Simulation summary

crystal  symmetry  experimental value  method  volume per atom [Å3/atom]
Ca3La6B2CSn3  C2/m  -  PET-OMAD-S (machine-learned potential)  27.3
Ba3Sr3BiSb2Cl3  Cm  -  HSE06  38.5
monoclinic AgGaO8S2  #12  -  GGA-PBEsol  12.5
tetragonal AgAlGaNaO4  #82  -  GGA-PBEsol  12.8
epsilon-iron monosilicide  #198  -  MACE-MPA-0 (machine-learned potential)  10.7
La3Rh2AgIn3  P-62m  -  r²SCAN  24.0
monoclinic Mg2O6TiZr  #14  -  HSE06  10.6
orthorhombic AlCaPt  #62  volume 19.82 Å³/atom (293 K, diffraction)  PET-OMat-S (machine-learned potential)  20.3